First-principles data

| crystal | symmetry | case | functional | remark | result | lab value |
|---|---|---|---|---|---|---|
| NiPt | R-3m | - | WC | - | D(E) averaged from about 0.2 eV below to about 0.2 eV above EF 1.509 states/eV per atom; mean Fermi velocity ⟨vF⟩ 3.242 10⁵ m/s; spin polarisation near the Fermi level -65.28 %; maximum local spin moment 0.798 μ_B | Ni0.5Pt0.5 (alloy, Fm-3m): ordered moment 0.28 μB (for Ni, magnetic diffuse neutron scattering) |
| NbMnB4 | Pmmm, No. 47 | - | SCAN | doubtful: it includes the strain energy of another functional's geometry | ΔHf -0.44 eV per atom | - |
| Mo4S3Te5 | Cm | - | HSE06@PBE | - | theoretical electronic band gap 0.66 eV | - |
| hexagonal K2CO3 | - | [0001] axis strained uniaxially by +1.5% | SevenNet-0+D3(BJ) (machine-learned potential) | - | volume 16.7 Å³ per atom | unstrained K2CO3 (P21/c): volume 15.71 Å³/atom (diffraction) |
| HgZn4S5 | R3m, No. 160 | - | DFT (PBEsol) | - | Debye temperature ΘD from the average sound velocity 292.1 K | - |
| SnGe | P3m1, No. 156 | - | PET-OMat-S (machine-learned potential) | - | volume 30.2 Å³ per atom | - |
| Ru4GeSi3 | R3, No. 146 | - | SevenNet-0 (machine-learned potential) | - | volume 13.6 Å³ per atom | - |
| BiTaTe2Se2 | P3m1, No. 156 | - | PBE+D3(BJ) | - | ΔHf -0.24 eV per atom | - |
| IrCo2 | P-3m1 | at 5 GPa | DFT (PBE) | not the ground state | magnetic moment 1.10 μ_B/atom | - |
| ZrPtS4 | P2/m | - | PBE+rVV10L | - | effective mass of electrons 0.45 m_e | - |
| LiLaTi2O6 | I-42m, No. 121 | external pressure of 3 GPa | mBJ | - | effective mass of electrons 0.96 m_e | - |
| Li6Hf2O7 | C2/c, No. 15 | [100] axis strained uniaxially by +2.4% | SevenNet-0+D3(BJ) (machine-learned potential) | - | volume 10.3 Å³ per atom | - |
| TmVO4 | I4_1/amd, No. 141 | [110] axis strained uniaxially by +2% | r2SCAN meta-GGA | - | magnetic moment 0.33 μ_B/atom | - |
| Ta2TiSi6 | C222, No. 21 | [010] axis strained uniaxially by -2% | DFT (PBE) | - | theoretical electronic band gap 0.00 eV | - |
| MgZnTe2 | P3m1, No. 156 | (0001) in-plane biaxial strain of +1.2% | HSE06@PBE | - | theoretical electronic band gap 2.19 eV | - |
| PdPtSbNa | P3m1, No. 156 | at the lattice parameters of PdPtSbBi | DFT (PBE) | - | average nearest-neighbor distance 2.760 angstrom; average Na-site bond length (6 nearest neighbors) 2.870 angstrom | - |